Simulation summary

## Ba<sub>4</sub>Co<sub>2</sub>S<sub>4</sub>I<sub>5</sub> (#87)
r2SCAN+rVV10 results
formation energy from the elements: -1.7 eV/atom

## CrMoOF<sub>4</sub> (#2)
r2SCAN+U results
net magnetic moment μ: 0.0 μB/atom

## Mn<sub>2</sub>Rh<sub>4</sub>GaGe (#129)
r2SCAN results
atomic volume: 14 A^3/atom

## Ca2ZrTeO6 (P21)
r2SCAN results
formation energy from the elements: -2.7 eV/atom

## CuCoMnF6 (C2)
r2SCAN+U results
atomic volume: 12 A^3/atom

## CaCoSi (#129), no spin
r2SCAN results
atomic volume: 19 A^3/atom

## Sc2Ir (I4/mcm)
r2SCAN results
remark: the magnetic order is undecided
max. atomic moment: 0.10 μB
saturation magnetisation μ_0M_s: 0.07 T
abs(P(E<sub>F</sub>)): 20 %
min(E<sub>non</sub>-FM) − E<sub>FM</sub>: 2 meV per magnetic atom

## 4H-SrMnO<sub>3</sub> (#194)
r2SCAN+U+rVV10 results
atomic volume: 12 A^3/atom
experimental value: volume 11.64 Å³/atom (diffraction)